HSE gives rock-salt SbY [Fm-3m, #225] a shear modulus of a randomly oriented polycrystal of 40.2 GPa, a Young's modulus of a randomly oriented polycrystal of 99.7 GPa, a Poisson's ratio of a randomly oriented polycrystal of 0.240, a stiffness matrix element C11 of 154 GPa, a stiffness matrix element C12 of 19.1 GPa and a stiffness matrix element C13 of 19.1 GPa.
DFT-LDA predicts that ceria (CeO2) has a shear modulus of a randomly oriented polycrystal of 87.6 GPa, a Young's modulus of a randomly oriented polycrystal of 230 GPa, a Poisson's ratio of a randomly oriented polycrystal of 0.314, a stiffness matrix element C11 of 377 GPa, a stiffness matrix element C12 of 121 GPa and a stiffness matrix element C13 of 121 GPa. In the lab, it shows a shear modulus of 82.7 GPa (cubic fluorite, ceramic, ultrasonic shear sound speed and XRD density), a Young's modulus of 249 GPa (fluorite, polycrystal, 298 K), a Poisson's ratio of 0.3 (fluorite, 298 K), a C11 of 403 GPa (fluorite, single crystal, 298 K) and a C12 of 105 GPa (fluorite, single crystal, 298 K).